Crystal & Space group & System & experiment & Functional & Remark & Result \\
\hline
AlCu$_{4}$Y & F-43m, No. 216 & using the ScCu$_{4}$Al cell parameters & - & DFT-r2SCAN & - & mean density of states in a window of roughly ±0.2 eV centred on E$_{F}$ 0.120 states/eV per atom \\
Hf$_{3}$N$_{4}$ & C2/m, No. 12 & - & Hf3N4 (I-43d): band gap = 1.8 eV (at an unstated temperature, by x-ray absorption and emission) & vdW-DF-cx & - & computed lowest direct bandgap 1.050 eV \\
ZnMgSe$_{2}$ & R3m, No. 160 & - & - & DFT-PBEsol & - & total (electronic + ionic) dielectric constant 8.8 \\
HgAg$_{2}$GeTe$_{4}$ & I-4, No. 82 & (001) biaxial strain, ε = +0.75% & - & r2SCAN+D3(BJ)+SOC & - & E$_{strained}$ − E$_{unstrained}$ 0.393 meV per atom; mean in-plane normal stress in the tension-positive convention 0.268 GPa \\
Ga$_{2}$BNP$_{2}$ & Cm, No. 8 & - & - & rev-vdW-DF2 & - & CBM effective mass 0.35 m_0 \\
stibnite Sb2S3 & Pnma & +1.5% biaxial strain in the (001) plane & - & DFT (LDA) & - & E$_{strained}$ − E$_{unstrained}$ 2.314 meV per atom; mean in-plane normal stress in the tension-positive convention 1.080 GPa \\
PbCu$_{2}$BeSe$_{4}$ & I-42m, No. 121 & - & - & DFT-PBEsol & without LO-TO splitting & top zone-centre optical mode 520 cm⁻¹ \\
Sc3Ge & Pm-3m & - & - & DFT-HSE06 & - & mean atomic volume 20.8 Å³/atom \\
HfSe & P-6m2, No. 187 & using the TiSe cell parameters & - & DFT-r2SCAN & - & lowest zone-center optical phonon frequency (negative if imaginary) 264.2 cm⁻¹ \\
TiLi$_{2}$TeO$_{6}$ & R3, No. 146 & - & - & RPA@r2SCAN & - & formation enthalpy -2.16 eV/atom \\
MgSF & C2/m & - & - & DFT-HSE06 & - & mean atomic volume 17.0 Å³/atom \\
NaIrS2 & P-3m1 & - & - & DFT-HSE06 & - & mean atomic volume 17.9 Å³/atom \\
La$_{2}$Te$_{2}$S & R-3m, No. 166 & - & - & HSE06+D3(BJ) & - & computed E$_{gap}$ 1.31 eV \\
Zn$_{2}$PdBa & R-3m, No. 166 & (0001) biaxial strain, ε = +1.2% & - & DFT-r2SCAN & - & lowest zone-center optical phonon frequency (negative if imaginary) 50.18 cm⁻¹ \\
Zn$_{3}$Zr$_{2}$Ti & P4/mmm, No. 123 & - & - & SOGGA & - & formation enthalpy -0.27 eV/atom \\
CuV$_{5}$ & P2/m, No. 10 & - & - & HSE12 & - & mean atomic volume 12.9 Å³/atom \\